MgZn4Se5 (R3m) was studied in SCAN+rVV10 (remark: doubtful: it includes the strain energy of another functional's geometry), where its ΔEf equals -0.88 eV per atom.
tetragonal NbAg (P4/nmm, no. 129) was studied in vdW-DF (remark: doubtful: it includes the strain energy of another functional's geometry), where its ΔEf equals 0.16 eV per atom.
Within HSE06, monoclinic ordered AgBTe0.5SSe0.5 (C2, no. 5) is found to have a ΔEf of -0.17 eV per atom.
Within PET-OMat-S (machine-learned potential), tetragonal CuAuIn4 (P4/mmm, no. 123) is found to have a ΔEf of -0.14 eV per atom.
Within PET-OMAD-S (machine-learned potential), Ga3GeSe2 (Immm) is found to have a ΔEf of -0.22 eV per atom.
NiAgAl2 (Fm-3m) was studied in LDA, where its ΔEf equals -0.31 eV per atom.
Within r²SCAN, rhombohedral CdMn2SnO6 (R3, no. 146) is found to have a ΔEf of -1.83 eV per atom.
Within MS2, tetragonal BeZnGe2As4 (I-4, no. 82) (remark: doubtful: it includes the strain energy of another functional's geometry) is found to have a ΔEf of -0.19 eV per atom.
Within LDA, rhombohedral perovskite potassium metaniobate is found to have a ΔEf of -2.91 eV per atom. In the lab, KNbO3 (orthorhombic perovskite, Amm2) shows a formation enthalpy of -1336 kJ/mol, or -2.769 eV/atom (powder, 298 K, oxide melt solution calorimetry with thermochemical cycle).
Within r2SCAN+rVV10, rhombohedral ordered Mg0.4Cd0.6S0.6Se0.4 (R3m, no. 160) (remark: doubtful: it includes the strain energy of another functional's geometry) is found to have a ΔEf of -1.09 eV per atom.
trigonal Pd3Si2 (P-3m1, no. 164) was studied in MS-PBEl, where its ΔEf equals -0.50 eV per atom.
orthorhombic CsHg2GaSe4 (I222, no. 23) was studied in r2SCAN+D4 (remark: doubtful: it includes the strain energy of another functional's geometry), where its ΔEf equals -0.69 eV per atom.
tetragonal ScZrRu2 (P4/mmm, no. 123) was studied in HSE06, where its ΔEf equals -0.87 eV per atom.
Sc4Se5S (Pm) was studied in HSE06, where its ΔEf equals -1.97 eV per atom.
Within HSE06, monoclinic Mg2Hg4Se5S (Cm, no. 8) is found to have a ΔEf of -0.68 eV per atom.
Within GGA-PBEsol, triclinic ordered Hf0.5Zr0.5Ta0.5Nb2.5S6 (P1, no. 1) is found to have a ΔEf of -1.19 eV per atom.
tetragonal LaGeAl3 (I4mm, no. 107) was studied in r²SCAN, where its ΔEf equals -0.43 eV per atom.
Within HSE06, tetragonal ordered Cd0.25Hg0.25Zn0.5Te (P-42m, no. 111) is found to have a ΔEf of -0.52 eV per atom.
rhombohedral Cd3HgZn3S7 (R3m, no. 160) was studied in SCAN+rVV10 (remark: doubtful: it includes the strain energy of another functional's geometry), where its ΔEf equals -0.75 eV per atom.
LaYGa2Si2 (P-3m1) was studied in MS2 (remark: doubtful: it includes the strain energy of another functional's geometry), where its ΔEf equals -0.64 eV per atom.
Within LDA, trigonal LiInRuH6 (P312, no. 149) is found to have a ΔEf of -0.21 eV per atom.
Within HSE06, orthorhombic ordered Hf0.5Ti1.5Ge (Fmm2, no. 42) is found to have a ΔEf of -0.63 eV per atom.
Within LDA, monoclinic Sn3Si4Ge2C3 (Cm, no. 8) is found to have a ΔEf of 0.47 eV per atom.
orthorhombic zirconium oxide (ZrO2) (Pnma, no. 62) was studied in r²SCAN, where its ΔEf equals -3.73 eV per atom. Experiment gives ZrO2 (baddeleyite, P21/c) a formation enthalpy of -1100.6 kJ/mol, or -3.8023 eV/atom.